Computed values

crystal & space group & system & functional & remark & result & measured \\
\hline
Sr$_5$Se$_4$Te(1 0 0) slab & I4/m & 9.9 Å thin film & PET-OMAD-S+D3(BJ) (machine-learned potential) & - & surface energy 0.8 J/m2 & - \\
TiSiNbGe3 & C2 & (100) surface, 6.4 Å film & DFT-r2SCAN & - & mean distance to the nearest neighbour 2.597 Å; distance between the film's outermost nuclei 4.560 Å; shortest distance between two atoms 2.525 Å & - \\
Y$_2$Se$_3$ (diyttrium triselenide) & C2/c & (0 1 0)-oriented surface, 6.0 Å thin film & DFT-HSE06 & - & mean distance to the nearest neighbour 2.719 Å; distance between the film's outermost nuclei 3.960 Å; shortest distance between two atoms 2.680 Å & - \\
Ti2Pt3Ni3 & Pmmm & neutral Ti-on-Pt antisite (next to 6 Ni, 2 Pt and 4 Ti), 32-atom cell & DFT-r2SCAN & - & mean outward shift of the defect site's first shell of neighbours 0.015 Å; largest shift of a host atom 0.069 Å & - \\
Nb3W5 & Im-3m & neutral C interstitial, 32-atom cell, W-rich & DFT-HSE06 & doubtful: it includes the strain energy of another functional's geometry & formation energy 0.3 eV & - \\
ZnRhHfSc & F-43m & neutral Hf$_\text{Zn}$ center, calculated in a cell of 32 atoms & DFT-r2SCAN & - & density of states within about 0.4 eV of the Fermi level 0.709 states/eV per atom & - \\
Bi$_2$In$_2$Ba$_2$P(0 1 0) slab & C2/m & 8.6 Å thin film & DFT-PBEsol & - & surface energy 0.5 J/m2 & - \\
Sn$_4$GeSi$_3$ & R3m & - & DFT-PBEsol & - & density of states within about 0.4 eV of the Fermi level 0.224 states/eV per atom & - \\
SnZnAsSb & I2$_1$2$_1$2$_1$ & Ag$_\text{Zn}$ center, 1/10 substitution & DFT-PBEsol & - & calculated gap between filled and empty levels 0.000 eV & - \\
Mo$_2$Si$_3$C$_5$ & Cm & - & DFT-HSE06 & - & density of states within about 0.4 eV of the Fermi level 0.189 states/eV per atom & - \\
CuCrO$_2$ (copper(I) chromite) & Cmcm & neutral v$_\text{O}$ center, 32-atom cell, chemical potentials of the pure elements & DFT-r2SCAN & - & formation energy 5.1 eV & - \\
MoNi2Al & P4/mmm & - & DFT-r2SCAN & - & calculated band gap 0.0 eV & - \\
Ag5ZnP & P4/mmm & - & DFT-PBEsol & - & density of states within about 0.4 eV of the Fermi level 0.326 states/eV per atom & - \\
AlMo$_{14}$W & P4/mmm & neutral O$_\text{i}$ center, calculated in a cell of 32 atoms & HSE12 & - & density of states within about 0.4 eV of the Fermi level 0.378 states/eV per atom & - \\
Ag2BiO3 & Pc & - & r2SCANh & - & volume 15 Å³/atom & volume 14.99 Å³/atom (diffraction) \\
Y$_8$As$_3$PS$_3$ & R-3m & neutral P$_\text{i}$ center, 30-atom cell, chemical potentials of the pure elements & PET-OMat-S (machine-learned potential) & - & formation energy -3.6 eV & - \\
NiTa$_3$S$_6$ & P6$_3$22 & Mn$_\text{Ni}$ center, 1/4 substitution & DFT (LDA) & doubtful: the result may owe much to the strain of another method's geometry & net spin moment of the cell 0.858 μB; largest spin moment on one atom 0.262 μB & - \\
SnGe$_{12}$Si$_3$ & P3m1 & neutral Sn$_\text{Ge}$ center (site 3 of 12), calculated in a cell of 64 atoms & DFT-r2SCAN & - & mean outward shift of the defect site's first shell of neighbours 0.119 Å; largest shift of a host atom 0.187 Å & - \\
ZnTa2O6 & Imm2 & (100) surface, 8.4 Å film & r2SCAN+rVV10 & - & calculated band gap 3.7 eV & bulk ZnTa2O6 (Pbcn): band gap 4.36 eV \\
Sb$_2$STe$_2$ & Pm & freestanding sheet, 2-layer stack & HSE06+D3 & - & mean distance to the nearest neighbour 2.731 Å; height between the outermost atoms 17.69 Å; mean spacing of the layers 10.22 Å & - \\
BaCu8P4 & P-1 & (100) surface, 10.1 Å film & DFT-r2SCAN & - & mean distance to the nearest neighbour 2.341 Å; distance between the film's outermost nuclei 9.252 Å; shortest distance between two atoms 2.201 Å & - \\
Ta4Au & - & (001) film, about 11 Å thick ({110} on the underlying cubic axes), with V for the outermost Ta & DFT-PBEsol & - & work function 4.4 eV & - \\
InScS$_3$ & Cmc2$_1$ & freestanding sheet, 1L & r2SCAN+D3(BJ) & - & electron affinity 4.5 eV & - \\
Cd2HgTe3 & - & (010) film, about 14 Å thick ({110} on the underlying cubic axes), with Se for the outermost Te & DFT-HSE06 & - & calculated smallest direct gap 1.436 eV & - \\